Computed values

Q: What does PET-OMAD-S (machine-learned potential) give for InGaAlAs₃ [Imm2]?
A: The Voigt–Reuss–Hill shear modulus is 30.21 GPa and the Young's modulus (Voigt–Reuss–Hill average) is 77.82 GPa.

Task: estimate the PET-OMat-S (machine-learned potential) result for ordered LiSe₀.₅S₀.₅ [P6₃mc].
Answer: Voigt–Reuss–Hill shear modulus 15.93 GPa, Young's modulus (Voigt–Reuss–Hill average) 41.33 GPa, ω_max(Γ) of the simulation cell 338.7 cm^-1, energy of mixing ΔE_mix (reference states: LiS and LiSe, both in space group P63/mmc) 13.89 meV/atom, ν_VRH 0.297 and longitudinal sound speed in the polycrystalline material 4.371 km/s

Q: What does PET-OMat-S (machine-learned potential) give for TiPdSi2 [P21/m]?
A: The Voigt–Reuss–Hill shear modulus is 41.49 GPa and the Young's modulus (Voigt–Reuss–Hill average) is 113.1 GPa.

Q: What does PET-OMat-S (machine-learned potential) give for Ni₃Al₂Sb₂ [Cm]?
A: The Voigt–Reuss–Hill shear modulus is 52.67 GPa, the Young's modulus (Voigt–Reuss–Hill average) is 136.9 GPa, the ν_VRH is 0.299, the longitudinal sound speed in the polycrystalline material is 5.136 km/s, the isotropic aggregate V_S is 2.749 km/s and the Debye characteristic temperature from elastic data is 361.9 K.

Q: What does r2SCAN+rVV10 give for Ba₂ScGaO₄F₂ [I4/mmm]?
A: The Voigt–Reuss–Hill shear modulus is 80.51 GPa, the Young's modulus (Voigt–Reuss–Hill average) is 202.0 GPa, the energy of mixing ΔE_mix (reference states: BaGaO₂F and BaScO₂F, both in space group P4/mmm) is -23.17 meV/atom, the ν_VRH is 0.254, the longitudinal sound speed in the polycrystalline material is 6.366 km/s and the isotropic aggregate V_S is 3.654 km/s.

Task: estimate the MACE-MPA-0 (machine-learned potential) result for RuIr₃Si₈ [Cmmm].
Answer: Voigt–Reuss–Hill shear modulus 22.80 GPa, Young's modulus (Voigt–Reuss–Hill average) 65.67 GPa and ω_max(Γ) of the simulation cell 364.1 cm^-1

Q: What does PBE+D3 give for Mg3ZnSe2S2 [P4/mmm]?
A: The Voigt–Reuss–Hill shear modulus is 51.36 GPa and the Young's modulus (Voigt–Reuss–Hill average) is 124.7 GPa.

Q: What does SevenNet-0 (machine-learned potential) give for Pb₂Ti₂O₅S [Amm2]?
A: The Voigt–Reuss–Hill shear modulus is 29.37 GPa, the Young's modulus (Voigt–Reuss–Hill average) is 76.08 GPa, the ν_VRH is 0.295, the longitudinal sound speed in the polycrystalline material is 3.943 km/s, the isotropic aggregate V_S is 2.125 km/s and the Debye characteristic temperature from elastic data is 280.9 K.

Task: estimate the MACE-MPA-0 (machine-learned potential) result for ZrPtSi₂ [Pmn2₁].
Answer: Voigt–Reuss–Hill shear modulus 44.48 GPa, Young's modulus (Voigt–Reuss–Hill average) 121.5 GPa, ν_VRH 0.366, longitudinal sound speed in the polycrystalline material 4.817 km/s, isotropic aggregate V_S 2.217 km/s and Debye characteristic temperature from elastic data 296.9 K

Q: What does PET-OMAD-S (machine-learned potential) give for CsKSn₄Cl₁₀ [I422]?
A: The Voigt–Reuss–Hill shear modulus is 6.10 GPa, the Young's modulus (Voigt–Reuss–Hill average) is 15.85 GPa, the ω_max(Γ) of the simulation cell is 239.5 cm^-1, the ν_VRH is 0.300, the longitudinal sound speed in the polycrystalline material is 2.400 km/s and the isotropic aggregate V_S is 1.283 km/s.

Task: estimate the PET-OMAD-S (machine-learned potential) result for AlGa3P2As2 [Pm].
Answer: Voigt–Reuss–Hill shear modulus 40.52 GPa, Young's modulus (Voigt–Reuss–Hill average) 102.3 GPa, energy of mixing ΔE_mix (reference states: Al₂PAs and Ga₂PAs, both in space group Pmn21) -0.690 meV/atom, ν_VRH 0.262, hardness (Vickers, empirical estimate) 6.119 GPa and longitudinal sound speed in the polycrystalline material 5.384 km/s

Task: estimate the MACE-MPA-0 (machine-learned potential) result for Mn₂NbVO₇ [Cm].
Answer: Voigt–Reuss–Hill shear modulus 25.76 GPa, Young's modulus (Voigt–Reuss–Hill average) 70.99 GPa, ω_max(Γ) of the simulation cell 830.7 cm^-1, energy of mixing ΔE_mix (reference states: Mn₂V₂O₇ and Mn₂Nb₂O₇, both in space group C2/m) -5.562 meV/atom, ν_VRH 0.378 and longitudinal sound speed in the polycrystalline material 5.808 km/s

Task: estimate the MACE-MPA-0 (machine-learned potential) result for In2PSb [R-3m].
Answer: Voigt–Reuss–Hill shear modulus 21.92 GPa, Young's modulus (Voigt–Reuss–Hill average) 58.02 GPa, C11 86.11 GPa, C12 41.40 GPa, C13 42.72 GPa and C33 69.80 GPa

Task: estimate the SevenNet-0 (machine-learned potential) result for In2AlAs2Sb [Imm2].
Answer: Voigt–Reuss–Hill shear modulus 17.42 GPa, Young's modulus (Voigt–Reuss–Hill average) 46.43 GPa, ν_VRH 0.332, hardness (Vickers, empirical estimate) 2.631 GPa, longitudinal sound speed in the polycrystalline material 3.749 km/s and isotropic aggregate V_S 1.879 km/s

In the lab, MgSiO3 (perovskite, Pnma) shows a shear modulus of 184 GPa (isotropic aggregate value). In the lab, MgSiO3 (phase not stated) shows a Young's modulus of 90 GPa (ceramic).
Q: What does MACE-MPA-0 (machine-learned potential) give for magnesium metasilicate [C2/m]?
A: The Voigt–Reuss–Hill shear modulus is 57.37 GPa and the Young's modulus (Voigt–Reuss–Hill average) is 154.7 GPa.

Task: estimate the SevenNet-l3i5+D3(BJ) (machine-learned potential) result for Si2Se3S [C2].
Answer: Voigt–Reuss–Hill shear modulus 17.28 GPa, Young's modulus (Voigt–Reuss–Hill average) 42.49 GPa, ω_max(Γ) of the simulation cell 484.8 cm^-1, energy of mixing ΔE_mix (reference states: SiS₂ and SiSe₂, both in space group I4̄2d) 5.424 meV/atom, ν_VRH 0.229 and longitudinal sound speed in the polycrystalline material 3.627 km/s

In experiments on ZnTe (F-43m), the shear modulus is 23.5 GPa, the Young's modulus is 61.3 GPa (bulk sample, nanoindentation), the C11 is 71.3 GPa (300 K), the C12 is 40.78 GPa (cubic, single crystal, 298 K), the C44 is 31.2 GPa (cubic) and the Poisson's ratio is 0.3.
Q: What does LDA give for ZnTe [F-43m]?
A: The Voigt–Reuss–Hill shear modulus is 26.24 GPa, the Young's modulus (Voigt–Reuss–Hill average) is 68.01 GPa, the C11 is 78.17 GPa, the C12 is 44.23 GPa, the C44 is 35.14 GPa and the ν_VRH is 0.296.

Experimentally, MnFeNi (alloy, Fm-3m) has a shear modulus of 76.1 GPa (293 K).
Q: What does MACE-MPA-0 (machine-learned potential) give for MnFeNi [P3m1]?
A: The Voigt–Reuss–Hill shear modulus is 74.08 GPa, the Young's modulus (Voigt–Reuss–Hill average) is 186.5 GPa, the C11 is 245.1 GPa, the C12 is 84.85 GPa, the C13 is 49.30 GPa and the C33 is 302.7 GPa.

Q: What does PET-OMAD-S (machine-learned potential) give for Ti₃Mo₃C₄Si₂ [P3m1]?
A: The Voigt–Reuss–Hill shear modulus is 114.2 GPa, the Young's modulus (Voigt–Reuss–Hill average) is 290.0 GPa, the C11 is 323.5 GPa, the C12 is 124.0 GPa, the C13 is 166.8 GPa and the C33 is 329.7 GPa.

Task: estimate the PET-OMat-S (machine-learned potential) result for CoAg [P-6m2].
Answer: Voigt–Reuss–Hill shear modulus 43.21 GPa, Young's modulus (Voigt–Reuss–Hill average) 116.2 GPa, C11 205.7 GPa, C12 119.2 GPa, C13 69.21 GPa and C33 203.1 GPa

Q: What does LDA give for ordered CdTe₀.₅Se₀.₅ [P4̄m2]?
A: The Voigt–Reuss–Hill shear modulus is 15.31 GPa, the Young's modulus (Voigt–Reuss–Hill average) is 41.79 GPa, the energy of mixing ΔE_mix (reference states: CdTe and CdSe, both in space group F4̄3m) is 14.25 meV/atom, the ν_VRH is 0.365, the longitudinal sound speed in the polycrystalline material is 3.479 km/s and the isotropic aggregate V_S is 1.605 km/s.

Q: What does PET-OMat-S (machine-learned potential) give for PdRuIrNiSi₈ [P2/m]?
A: The Voigt–Reuss–Hill shear modulus is 32.52 GPa, the Young's modulus (Voigt–Reuss–Hill average) is 91.07 GPa, the ω_max(Γ) of the simulation cell is 381.7 cm^-1, the energy of mixing ΔE_mix (reference states: Ru₂IrNiSi₈ and Pd₂IrNiSi₈, both in space group P2/m) is -10.09 meV/atom, the ν_VRH is 0.400 and the longitudinal sound speed in the polycrystalline material is 5.590 km/s.

Q: What does PBEsol give for Hg₂Zn₄Se₅Te [P3m1]?
A: The Voigt–Reuss–Hill shear modulus is 19.60 GPa, the Young's modulus (Voigt–Reuss–Hill average) is 52.58 GPa, the C11 is 78.78 GPa, the C12 is 42.69 GPa and the C13 is 37.52 GPa.

Q: What does SevenNet-0+D3(BJ) (machine-learned potential) give for zinc tin trioxide [C2/m]?
A: The Voigt–Reuss–Hill shear modulus is 55.81 GPa, the Young's modulus (Voigt–Reuss–Hill average) is 142.8 GPa, the ν_VRH is 0.279, the longitudinal sound speed in the polycrystalline material is 5.521 km/s, the isotropic aggregate V_S is 3.056 km/s and the Debye characteristic temperature from elastic data is 432.2 K.